DFT results

Compound  Space group  Functional  Remark  Result
Ce4OS4Cl2  Cmc21, orthorhombic  r²SCAN  One compound that might be among its lowest competing phases, Ce10OS14 (from the Materials Project, space group I4_1/acd, with 100 atoms in its primitive cell), went uncalculated, so the energy above the hull may be too low  energy above hull 20 meV/atom
Mg2Ag5In3  C2/m, monoclinic  r²SCAN  -  interband ε2 (0.5 eV) 72; interband ε2 (0.75 eV) 68; interband ε2 (1 eV) 47; interband ε2 (1.25 eV) 36; interband ε2 (1.5 eV) 31; interband ε2 (2 eV) 23
Ca3Se2S  P-3m1  r²SCAN+SOC  -  valence split off energy 0.33 eV; valence spin splitting 0.00 meV; valence spin splitting coefficient α 0.00 eV Å; conduction spin splitting 0.00 meV; conduction spin splitting coefficient α 0.00 eV Å
TiNbMo6  P4/mmm  r²SCAN  -  energy of formation -0.10 eV/atom
CaSc2Ni2  P4/mbm, tetragonal  r²SCAN  -  unscreened plasma energy of free electrons 3.31 eV; least unscreened plasma energy over polarisations 3.25 eV; lowest plasmon 12.25 eV; plasmonic quality −ε1/ε2 at 633 nm 0.02; sunlight absorbed by an opaque piece 44 %; daylight through a 10 nm film 30 %
Y3PdCu2  Cmmm, orthorhombic  r²SCAN  metallic, and in good metals electrons carry most of the heat  bulk over shear modulus 2.35; longitudinal sound speed 4.39 km/s; transverse sound speed 2.29 km/s; mean sound speed 2.56 km/s; Debye temperature 276 K; minimum lattice thermal conductivity 0.66 W/(m K)
TlPdF3  Pm-3m  r²SCAN  -  net moment 0.00 μB/atom
LaAgSe2  R-3m, rhombohedral  r²SCAN+rVV10  -  electrons per atom (filled shells, Ag 4d) 9.9; band centre from the valence band top (filled shells, Ag 4d) -3.10 eV; electrons per atom (filled shells, La 5d) 1.8; electrons per atom (filled shells, La 4f) 0.2; band centre from the valence band top (filled shells, La 4f) -1.15 eV; electrons per atom (filled shells, Se 4p) 4.7
Tl3UGe2Se6  C2/m, monoclinic  r²SCAN+rVV10  -  energy above hull 29 meV/atom; cohesive energy 3.78 eV/atom; density 7.45 g/cm³; formation energy with spin-orbit coupling -0.634 eV/atom
Sr4Pd3Ge  Pmm2, orthorhombic  r²SCAN  -  states at the Fermi level 0.47 per eV per atom
K2WO2F4  C2/m  r²SCAN  -  electron mass (along b) 4.1 m_e
ZnIn  P21/m  r²SCAN  -  plasma frequency 8.61 eV; rms Fermi velocity 13.9 ×10⁵ m/s; resistivity times mean free path 9.55 ×10⁻¹⁶ Ω m²; lowest plasma frequency 7.68 eV; highest plasma frequency 9.11 eV; resistivity times mean free path along best axis 8.55 ×10⁻¹⁶ Ω m²
K2Pu3O6  C2/m, monoclinic  r²SCAN+U  -  net spin moment (with spin-orbit coupling) 13.57 μB per formula unit
Na2ZnGe  Cmcm  r²SCAN  -  interband ε2 (0.5 eV) 1.8; interband ε2 (0.75 eV) 2.2; interband ε2 (1 eV) 3.4; interband ε2 (1.25 eV) 4.1; interband ε2 (1.5 eV) 9.6; interband ε2 (2 eV) 18
V2PdC  P63/mmc, hexagonal  r²SCAN  -  resistivity times mean free path along worst axis 14.3 ×10⁻¹⁶ Ω m²
KGdGe2O6  C2/c, monoclinic  r²SCAN  -  field gradient Vzz (K) 1.74 ×10²¹ V/m²; field gradient's asymmetry (K) 0.53; quadrupole coupling size (K) 2.54 MHz; highest NQR line (K) 1.33 MHz; field gradient Vzz (Gd) 14.6 ×10²¹ V/m²; field gradient's asymmetry (Gd) 0.15